Computed values

formula	symmetry	system	observed	functional	result
TaMn2Pt9	No. 123	-	-	r2SCAN meta-GGA	B0 235 GPa
CuCd2AlTe4	I-42m	-	-	r2SCAN+rVV10	E_f -0.44 eV/atom
Cu2GaBSe4	No. 82	-	-	r2SCAN meta-GGA	atomic volume 19.3 Å3/atom
ordered SrSe0.25S0.75	No. 12	-	-	DD-RSH-CAM with spin-orbit coupling	calculated band-gap energy 4.02 eV
ZrTaSb	No. 139	(0 0 1) slab	-	r2SCAN meta-GGA	γ_surf 1.01 J m⁻²
Bi2O2(SO3)	P1	-	-	AFQMC on cohesion (against r2SCAN)	cohesive energy correction ΔE_coh from AFQMC -0.02 eV/atom
Li2Ni(CO3)2	No. 14	-	-	r2SCAN meta-GGA	density 2.95 g cm⁻³; ΔE vs. competing phases 51 meV atom⁻¹; crystal binding energy relative to isolated atoms 5.34 eV/atom
TbMgCo4	F-43m	(211) surface	-	r2SCAN meta-GGA	γ_surf 1.80 J m⁻²
NiAs-type manganese arsenide	-	(10-12) slab	-	r2SCAN meta-GGA	work function Φ 4.45 eV
MgV2O4	I41/a	-	MgV2O4 (Fd-3m): volume 10.66 Å³/atom (diffraction)	r2SCAN+U	atomic volume 10.7 Å3/atom
GaSiO3	No. 88	-	-	r2SCAN meta-GGA	atomic volume 15.8 Å3/atom
ScAsTe	No. 62	(1 0 1) slab	-	r2SCAN meta-GGA	E_vac − E_VBM 4.41 eV
ZnGa2GeN4	No. 121	-	ZnGa2GeN4 (alloy, P63mc): band gap 3.02 eV	r2SCAN+rVV10	calculated band-gap energy 2.10 eV
ZrIr	No. 63	-	-	r2SCAN meta-GGA	B0 200 GPa
zinc-blende InAs	F-43m	(100) surface	InAs (F-43m): surface energy 0.43 J/m² (single crystal, (110) face, indentation)	r2SCAN+rVV10	γ_surf 0.87 J m⁻²
Ru2FeSi	No. 166	-	Ru2FeSi (Heusler, L21/B2, Fm-3m): ordered moment 3.7 μB (for Fe, 4.2 K)	r2SCAN meta-GGA	maximum local moment m_max 3.24 μB; magnetic polarization J 0.00 T; spin polarization ratio at the Fermi energy (absolute value) 0.00 %; magnetic energy difference ΔE = E_other − EFM (lowest-energy other order) -70 meV per magnetic atom
BaIn2	No. 74	-	-	r2SCAN meta-GGA	atomic volume 32.6 Å3/atom
Mn2AlSi	No. 139	-	-	r2SCAN meta-GGA	FM stabilisation energy with both spin configurations on a common structure -74.9 meV per magnetic atom; Δ(E_AFM − EFM) per +1% volumetric strain -8.86 meV per magnetic atom; ferromagnetic moment size normalised to that in the antiparallel configuration 0.86
Na2MgGeO4	No. 82	-	-	r2SCAN meta-GGA	total magnetic moment per atom 0.00 μB/atom
RbZnScTe3	Cmcm	-	-	DD-r2SCANH with spin-orbit coupling	lowest direct band-to-band transition energy minus band gap in DD-r2SCANH 0.00 eV
AgSb4Se7	P-3m1	-	-	r2SCAN+rVV10	total magnetic moment per atom 0.00 μB/atom
Ta2Ni3Ga	P63/mmc	(10-12) surface	-	r2SCAN meta-GGA	work function Φ 4.07 eV
Dy5BS4	I4/m	-	-	the RPA on formation and cohesion (on r2SCAN's orbitals)	RPA energy of formation ΔEf -1.97 eV/atom
Hf3GaC2	P63/mmc	-	-	r2SCAN meta-GGA	shear modulus G 130 GPa; elastic modulus 311 GPa
calcium peroxide	No. 139	-	formation enthalpy -661 kJ/mol (298 K)	r2SCAN meta-GGA	E_f -2.08 eV/atom
NaMn5Cl12	No. 12	-	-	r2SCAN+U+rVV10	shear modulus G 12 GPa; elastic modulus 31 GPa
antiperovskite Co3SnC	-	-	-	r2SCAN meta-GGA	maximum local moment m_max 0.97 μB; magnetic polarization J 0.60 T; spin polarization ratio at the Fermi energy (absolute value) 43 %; magnetic energy difference ΔE = E_other − EFM (lowest-energy other order) 46 meV per magnetic atom
Fe3Ni	P4/mmm	-	-	r2SCAN meta-GGA	total magnetic moment per atom 2.32 μB/atom
AgCuI2	No. 122	(1 0 2) slab	-	r2SCAN+rVV10	E_vac − E_VBM 5.42 eV
SrCrN2	No. 14	-	-	PBE0	calculated band-gap energy 2.11 eV
LaPd2ZnAl	No. 129	(1 0 3) slab	-	r2SCAN meta-GGA	work function Φ 3.75 eV
InAl2N3	Cmc21	-	-	AFQMC on cohesion (with the RPA's size correction)	cohesive energy from auxiliary-field quantum Monte Carlo 5.18 eV/atom; relative correlation contribution to the cohesive energy 40 %